Crystal, Symmetry, Case, Method, Result, experimental value
Ga2B2N3P, Pmm2, -, PBE+D3(BJ), lattice parameter along the a axis 2.657 Å; unit-cell edge length b 2.881 Å; lattice constant c 11.54 Å; D_calc 4.400 g/cm^3; average distance from each atom to its closest neighbor 1.747 Å; shortest Ga–X distance (X in the first shell) 1.853 Å, -
AlGa₃P₂As₂, Pm, biaxially strained by +0.8% in the (001) plane, DFT-PBE, lattice parameter along the a axis 5.658 Å; unit-cell edge length b 4.008 Å; lattice constant c 7.928 Å; D_calc 4.137 g/cm^3; average distance from each atom to its closest neighbor 2.412 Å; shortest P–X distance (X in the first shell) 2.385 Å, -
orthorhombic BaCl2, Pnma, -, PBE+D3(BJ), lattice parameter along the a axis 7.831 Å; unit-cell edge length b 4.721 Å; lattice constant c 9.412 Å; D_calc 3.975 g/cm^3; average distance from each atom to its closest neighbor 3.104 Å; shortest interatomic distance involving Ba 3.057 Å, "a = 7.865, b = 4.731, c = 9.421 Å (quoted from Brackett et al., on the paper's own axes), density 3.9 g/cm³ (298 K)"
NiTeSe, P3m1, [0001] axis strained uniaxially by +2%, DFT-PBEsol, lattice parameter along the a axis 3.682 Å; lattice constant c 5.003 Å; D_calc 7.500 g/cm^3; average distance from each atom to its closest neighbor 2.455 Å; shortest Se–X distance (X in the first shell) 2.418 Å; maximum distance from Se to its first-shell neighbors 2.418 Å, "unstrained NiTeSe (kitkaite, P-3m1): density 7.22 g/cm³ (natural mineral)"